Calculated properties

Within SevenNet-0 (machine-learned potential), the titanium niobium aluminum carbide Ti2NbAlC2 (P3m1, no. 156) is found to have a formation energy of -0.77 eV per atom.
Within PBE, the hafnium tantalum nitride HfTaN2 (P-6m2, no. 187) ([0001] axis strained by +1.5%, remaining dimensions unchanged) is found to have a density of states within about 0.2 eV of the Fermi level of 0.309 states/eV per atom, a mean Fermi velocity of 4.968 10⁵ m/s, an energy relative to the unstrained cell of 4.312 meV/atom and a uniaxial stress, positive in tension of 8.579 GPa.
Within MACE-MPA-0 (machine-learned potential), BaSrZrTiO6 (P42/mmc) is found to have a volume of 13.8 Å³ per atom.
Within PW91, a sheet of HfSSe (+0.8% biaxial strain in its plane) is found to have a lowest optical phonon at the zone centre (negative if imaginary) of 101.3 cm⁻¹.
Measurements on unstrained AgZn (Pm-3m) find a C11 of 101.9 GPa (ultrasonic pulse-echo data of Matsuo 1980). the Ag-Zn compound AgZn (Pm-3m, no. 221) (at the lattice parameters of HfZn) was studied in PBEsol, where its density of states within about 0.2 eV of the Fermi level equals 0.266 states/eV per atom, its mean Fermi velocity equals 14.23 10⁵ m/s, its shear modulus (Hill average) equals 13.75 GPa, its Young's modulus (Hill average) equals 37.92 GPa, its elastic constant C11 equals 54.96 GPa and its elastic constant C12 equals 50.69 GPa.
Within PBEsol, Pb1 S1 Se1 Zn1 (P4/mmm, no. 123) (at a pressure of 4 GPa) is found to have a density of states within about 0.2 eV of the Fermi level of 0.211 states/eV per atom and a mean Fermi velocity of 7.673 10⁵ m/s.
SnO2 (tin(IV) oxide) (P3_121, no. 152) (biaxial ε_∥ = -0.5%, (10-10) plane) was studied in PBEsol (remark: doubtful), where its hole mass (harmonic mean over directions) equals 3.997 m_e.
Experiment gives Ta (Im-3m) a volume of 18.01 Å³/atom (diffraction). Within r2SCAN, bcc elemental tantalum is found to have a volume of 18.1 Å³ per atom.
TiHfCN (R3m) (+2.4% uniaxial strain along [0001]) was studied in MACE-MPA-0 (machine-learned potential), where its volume equals 11.2 Å³ per atom.
Within PET-OMAD-S (machine-learned potential), PtS (platinous sulfide) (P4_2/mmc, no. 131) (biaxial ε_∥ = +0.5%, (100) plane) is found to have an energy relative to the unstrained cell of 0.755 meV/atom and a mean in-plane stress, positive in tension of 1.285 GPa.
Experiment gives CdS (F-43m) a volume of 24.81 Å³/atom (diffraction). Within r²SCAN+rVV10, zincblende cadmium monosulfide (F-43m, no. 216) is found to have a volume of 25.1 Å³ per atom.
Na3VO4 (trisodium orthovanadate) (I-42m, no. 121) (biaxial ε_∥ = +2.4%, (001) plane) was studied in GW (G0W0 from PBE), where its calculated band gap equals 6.45 eV.
Within r2SCAN, As1 Cu1 Te2 (R-3m, no. 166) (remark: doubtful) is found to have a mean Fermi velocity of 8.176 10⁵ m/s.
Experiment gives unstrained CaCd2As2 (P-3m1) a volume of 23.99 Å³/atom (diffraction). CaCd2As2 (P-3m1) (+1.5% biaxial strain in the (0001) plane) was studied in MACE-MPA-0 (machine-learned potential), where its volume equals 25.4 Å³ per atom.
Ti2SiN (R-3m) was studied in PBE, where its formation energy equals -1.12 eV per atom.
the Au-Ag-Cu compound AuAg2Cu3 (Fmm2, no. 42) was studied in PBEsol, where its density equals 10.91 g/cm³, its mean distance to the nearest neighbour equals 2.466 Å, its lattice constant a equals 5.169 Å, its lattice constant b equals 9.930 Å, its lattice constant c equals 7.159 Å and its mean distance from the Cu site to its 15 nearest neighbours equals 3.031 Å.